1. rock salt NaBr (space group #225): rev-vdW-DF2 formation energy -1.8 eV per atom; vs experimental value: formation enthalpy = -361 kJ/mol (cubic, 298 K)
2. MgZrNi2 (space group #225), shear strain of +1.5% between the [001] and [110] directions: vdW-DF2 (remark: without LO-TO splitting) highest optical phonon frequency at Γ 293 cm⁻¹
3. V3Te2 (space group #139): vdW-DF3-opt2 DOS within ~0.2 eV of E_F 0.788 states/eV per atom
4. Tl3H2Br (space group Immm), at 1.5 GPa: MN15-L DOS within ~0.2 eV of E_F 0.230 states/eV per atom
5. ZrMoW4 (space group #216): HISS calculated E_gap 0.0 eV
6. InGa2Sb3 (space group I-4m2), at 2 GPa: DFT (PBEsol) volume 29 Å³ per atom
7. Ti2CoGa3 (space group #123): SOGGA DOS within ~0.4 eV of E_F 0.726 states/eV per atom, spin polarisation of the electronic states near the Fermi level -4.60 %, largest on-site spin moment 0.372 μ_B
8. Nb4InSiC2 (space group #187): HISS DOS within ~0.2 eV of E_F 0.320 states/eV per atom
9. K2H6SiO6 (space group #148): DFT (PBEsol) volume 9 Å³ per atom
10. Ga3PAs2 (space group #139), constrained to the In3PAs2 lattice: HSE06 hybrid DFT calculated E_gap 0.0 eV
11. hexagonal close-packed Lu, biaxially strained by +3% in the (11-20) plane: HSE06 hybrid DFT lowest ω_opt(Γ) (< 0 if imaginary) 57.89 cm⁻¹
12. Ta3Ti3CN2 (space group #156): PET-OMAD-S (machine-learned potential) isotropic shear modulus μ (Hill approximation) 100.3 GPa, polycrystalline Young's modulus (Hill) 258.8 GPa, c11 382.8 GPa, c12 108.5 GPa, c13 125.9 GPa, c33 358.8 GPa
13. Cs2MgH4 (space group #139), -1.6% uniaxial deformation along [100]: r2SCAN meta-GGA volume 19 Å³ per atom; vs experimental value: unstrained Cs2MgH4 (Pnma): volume = 23.59 Å³/atom (diffraction)
14. Cd3SSe2 (space group #12): DFT (PBEsol) (remark: doubtful: the gap is so narrow that the bands may be crossed or inverted) calculated E_gap 0.0 eV
15. B4P2AsSb (space group P-4m2): DFT-LDA volume 13 Å³ per atom
16. PbHfO3 (space group P21/m): DFT (PBEsol) lowest ω_opt(Γ) (< 0 if imaginary) 55.38 cm⁻¹, direction-averaged lattice contribution to the thermal conductivity at 300 K 5.977 W/mK, κ_l,avg (300 K, no isotope scattering) 5.988 W/mK
17. baddeleyite-type NbNO (space group P21/c), +1% biaxial strain in the (010) plane: r2SCAN meta-GGA (remark: without LO-TO splitting) highest optical phonon frequency at Γ 805 cm⁻¹
18. Cd4SnS5 (space group #139), pressurized to 0.5 GPa: SCAN DOS within ~0.2 eV of E_F 0.085 states/eV per atom
19. Al3PAs2 (space group #156): AM05 harmonic average of the effective mass of holes over crystal directions 0.343 mₑ
20. In3PAsN (space group #44): r²SCAN50 calculated minimum direct band gap 2.060 eV
21. Mg2GeSiSb4 (space group I-4): PET-OMat-S (machine-learned potential) volume 32 Å³ per atom
22. ZrTiFeAl3 (space group #160): LDA+SOC DOS within ~0.4 eV of E_F 1.092 states/eV per atom, largest on-site spin moment 0.930 μ_B, maximum absolute local orbital moment 0.040 μ_B
23. SrAg2PbCl6 (space group #148), pressurized to 1.5 GPa: r2SCAN meta-GGA lattice parameter along the a axis 6.907 Å, c 20.06 Å, density ρ 4.346 g/cm³, ⟨d_NN⟩ 2.713 Å, d_min(Cl–first shell) 2.676 Å, longest Cl–X distance (X = first-shell neighbor) 2.863 Å
24. NbCoMo4 (space group #35): SevenNet-l3i5 (machine-learned potential) K_0 236 GPa
25. Ba4P2O (space group #64), biaxially strained by -1% in the (001) plane: DFT (PBEsol) volume 30 Å³ per atom
26. Ti2AlN (space group #166): DFT (PBEsol) phonon-limited in-plane resistivity ρ_ab at 300 K 21.60 μΩ·cm, ρ_c (phonon-limited, 300 K) 20.78 μΩ·cm, dimensionless electron–phonon coupling λ_el-ph 0.288, electronic MFP λ_e (T = 300 K) 8.590 nm; vs experimental value: Ti2AlN (211 MAX phase, P63/mmc): resistivity = 34.3 μΩ cm (300 K, sample b, residual resistivity ratio 2.8); Ti2AlN (P63/mmc): resistivity = 25 μΩ cm (300 K, residual resistivity ratio 8.6)
27. MnGa (space group #63), shear strain of +2.4% between the [100] and [010] directions: DFT-LDA magnetic moment per atom 1.3 μB per atom
28. fluorite-type SrBr2: PET-OMAD-S+D3(BJ) (machine-learned potential) (remark: without LO-TO splitting) highest optical phonon frequency at Γ 118 cm⁻¹
29. Cu2ZnSnSeTe3 (space group Cm): PET-OMat-S (machine-learned potential) lowest ω_opt(Γ) (< 0 if imaginary) 49.11 cm⁻¹
30. SnSiGe2 (space group P3m1), +4.5% uniaxial strain along [1-100], other dimensions held: PET-OMat-S (machine-learned potential) (remark: without LO-TO splitting) highest optical phonon frequency at Γ 361 cm⁻¹
31. Hg2Zn2Se3Te (space group #8): PET-OMAD-S (machine-learned potential) K_0 52 GPa
32. Tl4SiGe3P4 (space group #8): r²SCAN+SOC DOS within ~0.4 eV of E_F 0.039 states/eV per atom